DFT results

Within PBE+D3(BJ), In4GaAs2Sb3 [Cm] is found to have a cell volume per atom of 31.4 Å3/atom.
Re₃P₂S₃ [No. 189] was studied in PET-OMAD-S (machine-learned potential), where its cell volume per atom equals 14.6 Å3/atom.
Ta₁₀Ge₃Si₃ [No. 42] (ε_[100] = -1%, uniaxial) was studied in r2SCAN meta-GGA, where its cell volume per atom equals 16.1 Å3/atom.
Li₂Co₃NbO₈ [No. 166] was studied in DFT (PBE), where its cell volume per atom equals 9.9 Å3/atom.
Within r2SCAN+D4, CdZnTe₂ [No. 160] is found to have a cell volume per atom of 31.4 Å3/atom.
Measurements on MgSiO3 (Pnma) find a volume of 8.14 Å³/atom (298 K, diffraction). bridgmanite (magnesium metasilicate) [No. 62] was studied in rigid-ion Morse (force field), where its cell volume per atom equals 8.7 Å3/atom.
Ti2InC [P63/mmc] (at 9 GPa) was studied in DFT (PBEsol), where its cell volume per atom equals 13.9 Å3/atom.
LiCu₄PSb₂ [No. 123] was studied in PET-MAD-S 1.6 (machine-learned potential), where its cell volume per atom equals 20.6 Å3/atom.
Pb₂CdSeTe₂ [No. 107] (+3% biaxial strain parallel to (001)) was studied in PET-MAD-S 1.6 (machine-learned potential), where its cell volume per atom equals 32.4 Å3/atom.
Within DFT (PBEsol), Rb₂WTlF₆ [No. 225] is found to have a cell volume per atom of 20.0 Å3/atom.
In experiments on TiH2 (Fm-3m), the volume is 7.25 Å³/atom (diffraction). fluorite-type titanium hydride was studied in r2SCAN meta-GGA, where its cell volume per atom equals 7.1 Å3/atom.
Within PET-OMAD-S (machine-learned potential), chalcopyrite CdGeAs2 [I-42d] is found to have a cell volume per atom of 25.0 Å3/atom.
PdNi6Al [P4/mmm] was studied in EAM (force field), where its cell volume per atom equals 12.0 Å3/atom.
In experiments on Li (R-3m), the volume is 21.06 Å³/atom (20 K, diffraction). 9R lithium [No. 166] was studied in MEAM (force field), where its cell volume per atom equals 21.3 Å3/atom.
Within PET-OMat-S+D3(BJ) (machine-learned potential), KNaNiF₄ [No. 107] (ε_[110] = -2%, uniaxial) is found to have a cell volume per atom of 14.0 Å3/atom.
Within DFT-LDA, ScVC2 [R-3m] (+1.5% biaxial strain in the (0001) plane) is found to have a cell volume per atom of 10.2 Å3/atom.
Mg₃Cd₃Zn₂O₈ [No. 25] (-1.5% biaxial strain parallel to (001)) was studied in DFT (PBE), where its cell volume per atom equals 11.2 Å3/atom.
TlSe-type InGaSe2 [I4/mcm] was studied in r2SCAN meta-GGA, where its cell volume per atom equals 26.1 Å3/atom.
Within PET-OMat-S (machine-learned potential), Pb₃SeTe₂ [No. 164] (at 3 gigapascals) is found to have a cell volume per atom of 31.4 Å3/atom.
Hf₂Ge [No. 140] was studied in MACE-MPA-0 (machine-learned potential), where its cell volume per atom equals 19.4 Å3/atom.
Experiment gives GaTe (C2/m) at ambient pressure a volume of 29.94 Å³/atom (diffraction). Within r2SCAN meta-GGA, rock-salt gallium telluride (at 4 gigapascals) is found to have a cell volume per atom of 23.5 Å3/atom.
Within RPBE, LiAg₂ [No. 189] (ε_[11̄00] = -3.6%, uniaxial) is found to have a cell volume per atom of 16.9 Å3/atom.
Be₄ReGa [No. 216] was studied in SevenNet-l3i5 (machine-learned potential), where its cell volume per atom equals 10.0 Å3/atom.
Within DFT (PBE), MnNi2O4 [Fd-3m] (remark: not the ground state; doubtful: the cells may be in different spin or electronic states, so their differences needn't come from the stated change) is found to have a cell volume per atom of 10.3 Å3/atom.